First-principles data

AlB2-type BaGa2 [P6/mmm]
functional: GGA-PBEsol
average DOS within approximately ±0.2 eV of the Fermi level: 0.671 states/eV per atom
mean Fermi velocity ⟨vF⟩: 2.986 10⁵ m/s

monoclinic BiO2 [C2/c, No. 15]
functional: GW (G₀W₀@r2SCAN)
calculated band gap: 2.25 eV
observed: optical gap 2.0 eV (at an unstated temperature)